Crystal; Space group; Case; Functional; Result; measured
TiIrNiAl; P4mm; -; PBE; E_form -0.72 eV/atom; -
3R-copper(I) aluminate; -; at p = 4 GPa; PET-OMAD-S (machine-learned potential); bulk modulus K 197 GPa; CuAlO2 (R-3m): bulk modulus = 200 GPa (high-pressure X-ray diffraction)
TiCuAl2; P4/mmm; -; PBEsol; "c13 89.26 GPa; c33 191.4 GPa; c44 102.9 GPa; direction-averaged ωp 4.556 eV; ħω_p,ab 4.261 eV; ħω_p,c 5.097 eV"; -
zinc-blende ZnS; F-43m; +2% biaxial strain in the (001) plane, other dimensions held; PBEsol+D3; "energy difference ΔE with respect to the unstrained lattice 8.538 meV per atom; average of the two in-plane principal stresses (tension taken as positive) 3.349 GPa"; -
rhombohedral C (carbon); R-3m; -4.5% (0001) biaxial strain, out-of-plane dimension fixed; GFN1-xTB (tight binding); calculated bandgap energy 0.00 eV; unstrained C (diamond, Fd-3m): band gap = 5.47 eV
B2 ruthenium aluminide; -; -; RPBE; "density of states within about 0.2 eV of the Fermi energy 0.830 states/eV per atom; Fermi-surface average of vF 5.331 10⁵ m/s; VRH shear modulus G 105.0 GPa; Hill-averaged Young's modulus 266.6 GPa; c11 302.7 GPa; c12 138.3 GPa"; shear modulus = 106 GPa (polycrystal, experimental column of Table 8), Young's modulus = 271 GPa (polycrystal, experimental column of Table 8)
Hf2CN; P-6m2; -; r2SCAN; volume per atom 12.1 Å³ per atom; -
cubic Ge1 Li1 Tl1; F-43m; -; PET-OMAD-S (machine-learned potential); E_form -0.10 eV/atom; -
hcp rhenium; -; at p = 10 GPa; rev-vdW-DF2; calculated bandgap energy 0.00 eV; Re (P63/mmc) at ambient pressure: band gap = 0 eV (a metal, no gap)
cubic Ca1 S4 Sr3; Pm-3m; -; PBEsol; "ρ 3.482 g/cm^3; mean nearest-neighbor separation 2.951 Å; a-axis lattice constant 5.903 Å; Ca–neighbour distance averaged over the 6 closest atoms 2.951 Å; Sr–neighbour distance averaged over the 6 closest atoms 2.951 Å"; -
wurtzite cadmium(II) sulfide; -; -; vdW-DF-cx; volume per atom 25.1 Å³ per atom; volume = 25.12 Å³/atom (diffraction)
VMn; Pm-3m; -; PBE; E_form -0.30 eV/atom; -
trigonal Al1 B1 P1 Sb1; P3m1; uniaxially strained by +2.4% along [0001], zero transverse strain; PBE0; calculated minimum direct energy gap 2.803 eV; -
tetragonal Al1 Co2 Ta1; P4/mmm; -; PBEsol; bulk modulus K 217 GPa; -
tetragonal C1 N2 Zr3; I4/mmm; -; PET-OMat-S (machine-learned potential); "c44 130.9 GPa; Poisson's ratio (Voigt–Reuss–Hill average) 0.235; longitudinal wave speed cL in a polycrystal 7.871 km s⁻¹; aggregate shear-wave velocity VS 4.633 km s⁻¹; θD^el 659.6 K"; -
rhombohedral In1 N2 Sc1; R-3m; -; PBEsol; low-frequency dielectric constant 42.6; -